DFT results

Compound, Space group, Case, Functional, Remark, Calculated band gap [eV], measured
VF2Cl2, P2/c, at 1.5 gigapascals, HISS, -, 3.12, -
Ga5NP4, R3m, -, r2SCAN+SOC, -, 0.00, -
Sc4As3S, Cmmm, -1% biaxial strain parallel to (001), HSE06, -, 0.00, -
zinc-blende BP, F-43m, -3% biaxial strain in the (110) plane, PBEsol, -, 0.48, unstrained BP (F-43m): band gap = 2.0 eV (300 K)
InSbS3, Pmn21, cell parameters taken from BiSbS3, PBEsol+D3, "doubtful: a control may not isolate what it is meant to, or may not be quite as described", 0.75, -
ZnAlSbTe, R3m, +2% uniaxial strain parallel to [1-100], AK13, -, 2.03, -
Hg2AsI2, P-1, -, M05, -, 3.24, -
CaMgSn2O6, Imm2, -, HSE06, -, 3.55, -